{"compound": "trigonal ordered InAs₀.₅Sb₀.₅", "space_group": "P3m1", "method": "B3PW91", "calculated VBM–CBM gap [eV]": 0.00, "measured": "InAs0.5Sb0.5 (alloy, zinc blende, F-43m): band gap = 0.11 eV (film, 5 K, magneto-infrared transmission)"}
{"compound": "NaLaZr2O6", "space_group": "Fm-3m", "method": "HSE06", "calculated VBM–CBM gap [eV]": 4.37}
{"compound": "trigonal YScGaN₃", "space_group": "P3m1", "system": "-3% isotropic strain within the (0001) plane", "method": "PBEsol", "calculated VBM–CBM gap [eV]": 0.67}
{"compound": "wurtzite zinc(II) selenide", "method": "PBEsol", "calculated VBM–CBM gap [eV]": 1.12, "measured": "band gap = 2.8 eV (wurtzite, 300 K, direct)"}
{"compound": "GaAl4P3As2", "space_group": "Imm2", "system": "+1% biaxial strain in the (001) plane", "method": "PBE", "calculated VBM–CBM gap [eV]": 1.47}
{"compound": "tetragonal Cs₂PbSnBr₆", "space_group": "I4/mmm", "method": "HSEsol", "calculated VBM–CBM gap [eV]": 1.52}
{"compound": "spinel magnesium indium oxide", "space_group": "Fd3̄m", "method": "B3LYP", "calculated VBM–CBM gap [eV]": 3.91}
{"compound": "tetragonal BaCrSb₂", "space_group": "I4/mmm", "system": "uniaxial strain ε = +1.5% along [001]", "method": "PBE", "calculated VBM–CBM gap [eV]": 0.00}
{"compound": "tetragonal Y₂RhZn", "space_group": "P4/mmm", "system": "-1.5% isotropic strain within the (001) plane", "method": "r2SCAN", "calculated VBM–CBM gap [eV]": 0.00}
{"compound": "MoAl2B2", "space_group": "Imm2", "method": "LDA", "calculated VBM–CBM gap [eV]": 0.00}
{"compound": "rhombohedral KLaO₂", "space_group": "R3̄m", "system": "+3.6% isotropic strain within the (101̄0) plane", "method": "HSE06@PBE", "calculated VBM–CBM gap [eV]": 5.29}
{"compound": "ZrPtSe₂Te₂", "system": "sheet", "method": "PBE", "calculated VBM–CBM gap [eV]": 0.00}
{"compound": "tetragonal InAl₂", "space_group": "I4/mmm", "method": "LDA", "calculated VBM–CBM gap [eV]": 0.00}
{"compound": "monoclinic ordered Ta₀.₅Nb₀.₅O₂", "space_group": "P2₁/c", "method": "LAK", "calculated VBM–CBM gap [eV]": 0.00}
{"compound": "tetragonal ordered W₀.₅Mo₀.₅", "space_group": "I4₁/amd", "method": "vdW-DF2", "calculated VBM–CBM gap [eV]": 0.00}
{"compound": "cubic Ti₃Fe₅", "space_group": "Im3̄m", "system": "-3% isotropic strain within the (001) plane", "method": "r2SCAN", "remark": "doubtful", "calculated VBM–CBM gap [eV]": 0.00}
{"compound": "monoclinic MgMnTe₄", "space_group": "P2₁/c", "method": "PBEsol", "calculated VBM–CBM gap [eV]": 0.00}
{"compound": "orthorhombic GaB₂As₃", "space_group": "Imm2", "system": "+1% isotropic strain within the (001) plane", "method": "HSE06@PBE", "calculated VBM–CBM gap [eV]": 1.17}
{"compound": "BaSnF4", "space_group": "P4/nmm", "method": "HSE06@PBE", "calculated VBM–CBM gap [eV]": 4.41}
{"compound": "tetragonal ordered CdS₀.₅Te₀.₅", "space_group": "P4/mmm", "method": "HSE06", "calculated VBM–CBM gap [eV]": 0.00}
{"compound": "ZrHfO4", "space_group": "I-4m2", "system": "-1.5% biaxial strain in the (001) plane", "method": "HSE06@PBE", "calculated VBM–CBM gap [eV]": 6.23}
{"compound": "rock-salt lanthanum monotelluride", "space_group": "Fm3̄m", "system": "+1.5% isotropic strain within the (110) plane", "method": "WC", "calculated VBM–CBM gap [eV]": 0.00, "measured": "unstrained LaTe (NaCl type, Fm-3m): band gap = 0 eV (a metal, no gap)"}
{"compound": "rutile-type magnesium fluoride", "method": "PBE", "calculated VBM–CBM gap [eV]": 6.82, "measured": "band gap = 12.0 eV"}
{"compound": "ZrMoSe₄", "system": "sheet, ΔL/L0 = +2% along the in-plane direction orthogonal to a shortest lattice vector, other dimensions clamped", "method": "PBEsol", "calculated VBM–CBM gap [eV]": 0.00}